Computed values

With DFT (PBE), we obtain for TaRuIrCo intermetallic (#47) an electronic density of states near the Fermi level (within about 0.2 eV) of 0.846 states/eV per atom and a ⟨v_F⟩ of 3.866 10⁵ m/s.

Experiment gives unstrained Se (hexagonal chains, P3121) a density of 4.81 g/cm³ (298 K). Experiment gives unstrained Se (hexagonal, P3121) a = 4.36 Å (298 K). Calculations on Se (P3121) (-2% biaxial strain in the (0001) plane) with PBE+D3(BJ) yield an a of 3.976 Å, a length of lattice vector c of 5.191 Å, a mass density of 5.536 g/cc, an average distance from each atom to its closest neighbor of 2.453 Å, a shortest Se nearest-neighbour distance of 2.453 Å and a maximum distance from Se to its first-shell neighbors of 2.453 Å.

With DFT (LDA), we obtain for tantalum niobium tungsten carbide (Ta2Nb2WC5) (#166) (remark: doubtful: the k-mesh, or the interpolation on it, may be too coarse) an electronic density of states near the Fermi level (within about 0.2 eV) of 0.374 states/eV per atom.

With DFT (PBEsol), we obtain for hafnium tantalum niobium carbide (Hf2TaNbC4) (#65) an electronic density of states near the Fermi level (within about 0.4 eV) of 0.277 states/eV per atom and an E − E(P2/m ordering) of 18.80 meV per atom.

With DFT (PBEsol), we obtain for ordered Hf0.25Ti0.75N (#221) an electronic density of states near the Fermi level (within about 0.2 eV) of 0.420 states/eV per atom, a shear modulus (VRH average) of 190.2 GPa, an isotropic Young's modulus in the Voigt–Reuss–Hill (VRH) scheme of 468.4 GPa, a second-order elastic constant C11 of 645.9 GPa, a second-order elastic constant C12 of 113.3 GPa and a second-order elastic constant C44 of 151.4 GPa.

With revTPSS, we obtain for Cs2HgBiF6 (Fm-3m) a D(E_F) of 0.351 states/eV per atom.

With PBE+D3(BJ), we obtain for Mo2Sn2S7Se (P3m1) a mass density of 5.131 g/cc, an average distance from each atom to its closest neighbor of 2.514 Å, an a of 3.373 Å and an average of the 6 shortest interatomic distances from the Sn site of 2.584 Å.

When PdSi (Pnma) is measured, the volume is 14.51 Å³/atom (diffraction). Calculations on orthorhombic PdSi with DFT (PBEsol) yield a V/N of 14.5 Å³/atom.

Calculations on Sn2CGe (#31) with TPSS yield an electronic density of states near the Fermi level (within about 0.2 eV) of 0.083 states/eV per atom.

Calculations on lithium gold oxide (Li3AuO3) (#136) (in the Li3CuO3 lattice) with hybrid DFT (HSE06) yield a calculated smallest valence-to-conduction band gap at the same k-point of 3.761 eV.

With PET-OMAD-S+D3(BJ) (machine-learned potential), we obtain for epsilon-InSe a lowest q = 0 optical phonon frequency ν_opt (minus sign if imaginary) of 23.71 cm⁻¹.

With DFT (r2SCAN), we obtain for CuAu-ordered GaAs0.5Sb0.5 an E_f of -0.31 eV/atom.

With DFT (PBEsol), we obtain for ordered Hf0.25Zr0.75S2 (#65) a V/N of 19.4 Å³/atom.

Calculations on strontium hafnium tin oxide (Sr3HfSn2O9) (#123) with DFT (PBEsol) (remark: doubtful: it includes the strain energy of another functional's geometry) yield an E_f of -2.64 eV/atom.

Calculations on rubidium copper manganese fluoride (Rb2CuMnF6) (#225) with PBE+U yield a V/N of 15.0 Å³/atom.

Calculations on marcasite FeS2 (Pnnm) (+2% biaxial strain in the (001) plane) with DFT (r2SCAN) yield a lowest q = 0 optical phonon frequency ν_opt (minus sign if imaginary) of 205.8 cm⁻¹.